First-principles data

Rb2AuI in P4/mmm, no. 123, on the lattice of Rb2AuBr / SCAN / theoretical band gap: 2.00 eV
CdZn3S3Te in Cm, no. 8 / HSE06 / theoretical band gap: 1.21 eV
Na2CaCl4 in Cmmm, no. 65 / r²SCAN / theoretical band gap: 6.15 eV
BaAu2Ga in R-3m, no. 166, on the lattice of BaCu2Ga / LDA / theoretical band gap: 0.00 eV
Zn3N2 in C2/m / HSE06 (remark: doubtful) / theoretical band gap: 0.31 eV; vs expt.: Zn3N2 (cubic anti-bixbyite, Ia-3): optical gap 1.35 eV (film, optical transmittance and reflectance)
1T-niobium diselenide, -0.75% uniaxial strain along [1-100] / HSE06+D3(BJ) / theoretical band gap: 0.00 eV; vs expt.: unstrained NbSe2 (P63/mmc): band gap 0 eV (a metal, no gap)
Cu2CdSnSeTe3 in Cm, no. 8, +3% uniaxial strain along [010] / AM05 / theoretical band gap: 0.00 eV
Li2Hg2TeSe in C2/m, no. 12 / HSE06 / theoretical band gap: 1.22 eV
Ge4C in R3m, no. 160, +3% biaxial strain in the (0001) plane / r²SCAN / theoretical band gap: 0.00 eV
AlSBr in Pmn2_1, no. 31 / HSE06+D3 / theoretical band gap: 3.85 eV
Cd4Zn3S6Se in R3m, no. 160 / r²SCAN+rVV10+SOC / theoretical band gap: 1.03 eV
PbCl4 in C2/c, at 1.5 GPa / evGW@r²SCAN / theoretical band gap: 4.07 eV